{"compound": "trigonal TaNb₂Si₃C₆", "space_group": "P3m1", "method": "rMS-RPBEl", "theoretical electronic band gap [eV]": 0.00}
{"compound": "Ca2HgNAs", "space_group": "P4/mmm", "method": "PET-OMAD-S (machine-learned potential)", "volume per atom [A^3/atom]": 19.8}
{"compound": "cubic Hf₂CuPd", "space_group": "Fm-3m", "method": "hybrid DFT (HSE06)", "volume per atom [A^3/atom]": 17.8}
{"compound": "rhombohedral SrTiO₃ (STO)", "space_group": "R-3", "system": "-1.5% equibiaxial strain in (10-10)", "method": "DFT (r2SCAN)", "E_strained − E_unstrained [meV per atom]": 3.965, "average in-plane normal stress (+ tensile, − compressive) [GPa]": -3.252}
{"compound": "orthorhombic Y₂CuAgSn", "space_group": "Amm2", "system": "P = 6 GPa", "method": "DFT (r2SCAN)", "remark": "without LO-TO splitting", "top zone-centre optical mode [cm-1]": 208}
{"compound": "rhombohedral BaZrO₃ (BZO)", "space_group": "R-3c", "method": "DFT-PBEsol", "remark": "without LO-TO splitting", "top zone-centre optical mode [cm-1]": 790, "experimental value": "BaZrO3 (cubic perovskite, Pm-3m): highest zone-centre phonon 516 cm⁻¹ (single crystal, infrared reflectivity with Kramers-Kronig analysis)"}
{"compound": "monoclinic Ba₅SnS₆", "space_group": "C2/m", "method": "hybrid DFT (HSE06)", "ΔH_f [eV/atom]": -1.97}
{"compound": "CsCl-type YAg", "method": "PET-OMAD-S (machine-learned potential)", "volume per atom [A^3/atom]": 23.0, "experimental value": "volume 23.52 Å³/atom (diffraction)"}
{"compound": "Cs2KMoBr6", "space_group": "Fm-3m", "method": "DFT (r2SCAN)", "volume per atom [A^3/atom]": 37.1}
{"compound": "tetragonal Pt₂AgAu₅", "space_group": "I4/mmm", "system": "[110] axis strained uniaxially by -3%", "method": "DFT-PBEsol", "theoretical electronic band gap [eV]": 0.00}
{"compound": "cubic CaTiF₆ (calcium hexafluorotitanate)", "space_group": "Fm-3m", "method": "DFT (LDA)", "mean electronic dielectric constant ε_∞": 2.173, "zero-frequency electronic refractive index (directional average)": 1.474, "Δn (n_e − n_o)": 0.000}
{"compound": "tetragonal ZrNbAs", "space_group": "I4/mmm", "system": "-0.8% equibiaxial strain in (001)", "method": "DFT (r2SCAN)", "remark": "doubtful", "E_strained − E_unstrained [meV per atom]": 2.562}